First-principles data

When Cd₃GeIn₂O₈ (#8) is calculated with MACE-MPA-0 (machine-learned potential) (remark: without LO-TO splitting), the top optical phonon is 639 cm-1. When M'-O₄TaY (#13) ((001) in-plane biaxial strain of -2.25%) is calculated with DFT (PBEsol), the lattice constant a is 4.990 Å, the lattice constant b is 5.300 Å, the lattice constant c is 5.365 Å, the density is 7.861 g/cm³, the mean distance to the nearest neighbour is 1.967 Å and the shortest distance from Ta to its first shell of neighbours is 1.866 Å. Experiment gives O4TaY (M' monoclinic, P2/c) a density of 7.55 g/cm³ (lightly doped phosphor). Experiment gives O4TaY (P2/c) a = 5.109, c = 5.296 Å (powder, synchrotron X-ray diffraction, on the paper's own axes). When wurtzite AlN (#186) ((101̄0) in-plane biaxial strain of -0.8%) is calculated with r2SCAN+D3(BJ), the lowest optical phonon at the zone centre (negative if imaginary) is 249.4 cm⁻¹ and the mean electronic relative permittivity is 4.170. Experimentally, unstrained AlN (P63mc) has an electronic permittivity of 4.6. When Co₃Fe₂Pd₃ (#115) is calculated with DFT (PBEsol), the net moment is 1.5 μB/atom. When CsCl-type RuTa is calculated with DFT (PBEsol), the density of states within about 0.2 eV of the Fermi level is 1.496 states/eV per atom and the mean Fermi velocity is 3.475 10⁵ m/s. We ran GFN1-xTB (tight binding) on AsIn₃P₂ (#156) and found that its shear modulus (Hill average) is 20.19 GPa, its Young's modulus (Hill average) is 54.68 GPa, its elastic constant C11 is 92.99 GPa, its elastic constant C12 is 50.34 GPa, its elastic constant C13 is 43.07 GPa and its elastic constant C33 is 102.2 GPa. When AlN₃ScY (#156) is calculated with PET-OMAD-S (machine-learned potential), the lowest optical phonon at the zone centre (negative if imaginary) is 142.8 cm⁻¹. When a freestanding sheet of TaTe₄W (both in-plane lattice constants changed by +0.75%) is calculated with DFT (PBE) (remark: doubtful), the energy relative to the unstrained cell is 1.258 meV/atom. We ran DFT (PBE) on Pb₂Se₂SnTe (#107) (-2.25% strain applied along the [100] axis) and found that its energy relative to the unstrained cell is 2.519 meV/atom and its uniaxial stress, positive in tension is -1.124 GPa. We ran PET-OMat-S (machine-learned potential) on AsHgPZn₂ (#99) (remark: doubtful: it includes the strain energy of another functional's geometry) and found that its energy of formation is 0.1 eV/atom. When Cr₃N₅TaV (#8) (ε = +3.6% along [010], all other strain components zero) is calculated with SCAN, the density of states within about 0.2 eV of the Fermi level is 0.759 states/eV per atom, the energy relative to the unstrained cell is 20.86 meV/atom and the uniaxial stress, positive in tension is 20.59 GPa. We ran DFT (r2SCAN) on rock-salt NTi and found that its bulk modulus is 300 GPa. Experiment gives it a bulk modulus of 292 GPa. When HfO₈Ti₃ (#71) ((001) in-plane biaxial strain of +2.25%) is calculated with PET-OMat-S (machine-learned potential), the volume is 12 Å³/atom. We ran MACE-MPA-0 (machine-learned potential) on Co₆NbTi (#123) and found that its bulk modulus is 206 GPa. When CrNiO₄ (#62) is calculated with DFT (PBEsol), the energy of formation is -1.4 eV/atom. When PtPdSi (P-43m) is calculated with PET-OMat-S (machine-learned potential), the volume is 16 Å³/atom. We ran DFT (PBE) on B₂HfTi (#11) ((001) in-plane biaxial strain of +0.5%) and found that its lattice constant a is 4.788 Å, its lattice constant b is 3.163 Å, its lattice constant c is 6.355 Å, its density is 8.559 g/cm³, its mean distance to the nearest neighbour is 2.146 Å and its shortest distance from B to its first shell of neighbours is 1.857 Å. We ran DFT (PBEsol) on rock-salt HgTe (Fm-3m) (started as R-3m) and found that its transverse speed of sound in a polycrystal is 1.396 km/s and its elastic Debye temperature is 155.6 K. Experimentally, HgTe (zincblende, F-43m) has a Debye temperature of 143 K (T → 0 limit, from elastic constants, ultrasonic pulse superposition). We ran DFT (PBE) on a freestanding sheet of Bi₂STe₂ (uniaxial Δa/a_0 = +3.6%, with a the shortest lattice vector) (remark: without LO-TO splitting) and found that its top optical phonon is 212 cm-1. When BrGePYb (#160) (in the unit cell of YbGePCl) is calculated with rev-vdW-DF2, the mean distance to the nearest neighbour is 2.677 Å and the mean distance from the Br site to its 3 nearest neighbours is 2.825 Å. We ran DFT (PBEsol) on Zn2InAl3 (Fmm2) and found that its volume is 17 Å³/atom. When Al3GaN4 (Pm-3m) (+1.5% biaxial strain in the (001) plane) is calculated with DFT (PBE), the volume is 9 Å³/atom. When Ni (#225) is calculated with DFT (r2SCAN), the net moment is 0.7 μB/atom. As measured, it has a saturation moment per atom of 0.604 μB (fcc). We ran DFT (PBEsol) on RuB2 (Pmmn) (+1.6% biaxial strain in the (001) plane) and found that its lowest optical phonon at the zone centre (negative if imaginary) is 132.9 cm⁻¹.